DFT results

Compound	Symmetry	Theory	Result	measured
trigonal W3As2O12	P31m	DFT-PBE	magnetic moment per atom 0.00 μ_B/atom	-
tetragonal Cs2Au4SbP	I-4m2	hybrid DFT (HSE06)	calculated direct band gap 1.89 eV; mass density 6.46 g cm⁻³; energy above the convex hull of competing phases -53 meV per atom	-
hexagonal LiAlO2	P6_3mc	hybrid DFT (HSE06)	calculated Eg 8.41 eV	-
trigonal AlSiCN	P3m1	HSEsol	magnetic moment per atom 0.00 μ_B/atom	-
RbMo2Br4Cl3	C2	r2SCAN+rVV10	maximum magnetic moment on an individual atom 1.75 μB; Js 0.00 T	-
VIBr2	Ama2	r2SCAN+rVV10	mass density 4.60 g cm⁻³; E_coh per atom 3.32 eV per atom; total density of states (TDOS) at EF 0.127 per eV per atom	-
rhombohedral CuTaO3	R-3c	hybrid DFT (HSE06)	calculated direct band gap 2.14 eV	band gap = 2.23 eV (powder, diffuse reflectance)
Rb3HgF5	C2/c	r2SCAN+rVV10	energy above the convex hull of competing phases 52 meV per atom	-
tetragonal Ni2Pd4CuZn	P4/mmm	DFT (r2SCAN)	maximum magnetic moment on an individual atom 1.12 μB; magnitude of the spin polarization at the Fermi level 74 %	-
triclinic Ni2Mn5O12	P-1	DFT-PBE	formation energy per atom -1.46 eV per atom	-
hexagonal LiYbSn	P-6m2	DFT (r2SCAN)	mass density 6.95 g cm⁻³; energy above the convex hull of competing phases -45 meV per atom; E_coh per atom 2.95 eV per atom; total density of states (TDOS) at EF 1.34 per eV per atom	-
cubic NaMoF6	Fm-3m	hybrid DFT (HSE06)	calculated direct band gap 2.26 eV	-
tetragonal RaBaOSe	P4/nmm	DFT (r2SCAN)	magnetic moment per atom 0.00 μ_B/atom	-
cubic PdSbTe	P2_13	DFT (r2SCAN)	magnetic moment per atom 0.00 μ_B/atom	-
tetragonal CsAgFeF6	P4/nmm	r2SCAN+U	maximum magnetic moment on an individual atom 4.00 μB; Js 0.00 T; energy gain of the FM state over the most stable alternative spin configuration -123 meV per magnetic atom	-
orthorhombic BiPt4Te3	Imm2	DFT (r2SCAN)	mean atomic volume 22.2 Å³ per atom	-